Computed values

Within r²SCAN+SOC, FeAl (space group Imma) (+3% biaxial strain in the (001) plane) is found to have a density of states N(E) averaged over approximately EF ± 0.2 eV of 0.543 states/eV per atom, a largest on-site spin moment of 2.468 μ_B and a largest orbital moment magnitude on any atom of 0.053 μ_B. In experiments on unstrained FeAl (Pm-3m), the ordered moment is 0 μB (for Fe).
Within r2SCAN meta-GGA, TaSnSe2 (space group P-6m2) (uniaxial strain ε = -2.25% along [1-100]) is found to have a density of states N(E) averaged over approximately EF ± 0.2 eV of 0.378 states/eV per atom, an average Fermi velocity of 5.549 10⁵ m/s, a strain energy per atom of 4.485 meV atom⁻¹ and a σ (uniaxial, tension positive) of -2.849 GPa.
TiMoGe (space group Pmmn) was studied in WC, where its density of states N(E) averaged over approximately EF ± 0.2 eV equals 0.625 states/eV per atom.
BaPtAlSn2 (space group Imm2) (at the lattice parameters of BaPtInSn2) was studied in r2SCAN meta-GGA, where its density of states N(E) averaged over approximately EF ± 0.2 eV equals 0.388 states/eV per atom.
Sc2AgGa3 (space group Pmm2) (at p = 16 GPa) was studied in BLYP, where its density of states N(E) averaged over approximately EF ± 0.2 eV equals 0.560 states/eV per atom.
InAl2PSb2 (space group P3m1) was studied in GGA-PBEsol, where its density of states N(E) averaged over approximately EF ± 0.2 eV equals 0.048 states/eV per atom, its Voigt–Reuss–Hill shear modulus equals 26.98 GPa, its polycrystalline Young's modulus (Hill) equals 69.68 GPa, its second-order elastic constant C11 equals 93.00 GPa, its second-order elastic constant C12 equals 37.56 GPa and its second-order elastic constant C13 equals 32.26 GPa.
Within vdW-DF3-opt1, Ga3AlBSb5 (space group R3m) is found to have a density of states N(E) averaged over approximately EF ± 0.2 eV of 0.035 states/eV per atom.
Ra2LaOsO6 (space group Fm-3m) was studied in optB86b-vdW (remark: not the ground state), where its density of states N(E) averaged over approximately EF ± 0.2 eV equals 0.251 states/eV per atom, its spin polarization ratio near the Fermi energy equals 56.12 % and its largest on-site spin moment equals 1.903 μ_B.